DFT results

| crystal | space group | theory | E_f [eV per atom] | experiment |
|---|---|---|---|---|
| Ti2Tl2O5 | C2/m | r²SCAN | -2.5 | - |
| RuLaSi | I41md | GGA-PBE | -0.6 | - |
| BiLiSb2 | P4/nmm | r2SCAN+rVV10 | -0.2 | - |
| Nb2TiC | I4/mmm | GGA-PBE | -0.2 | - |
| RbIrSi | P4/nmm | r²SCAN | -0.5 | - |
| BiSI | Pnma | HSE06+D3 | -0.5 | formation enthalpy = -120 kJ/mol (at 298 K, by electromotive force measurements) |
| NaLiSO4 | P63 | r²SCAN | -2.0 | - |
| Pb2OsZr6 | P-62m | r²SCAN | -0.4 | - |
| BiNb2H2Te | R3m | GGA-PBE | -0.2 | - |
| Bi2Ge2Sb2Se3 | P-3m1 | r2SCAN+D4 | -0.2 | - |
| Ga2Cu3NiSr2 | R3m | r2SCAN+rVV10 | -0.3 | - |
| LiYSi | P-6m2 | r²SCAN | -0.6 | - |
| CsCdSb | P63/mmc | r²SCAN | -0.5 | - |
| CaNa | Pm-3m | r²SCAN | 0.1 | - |
| SrBa2TeO6 | C2/m | r²SCAN | -2.6 | - |
| CsGeSbCl6 | R3 | r2SCAN+rVV10 | -1.3 | - |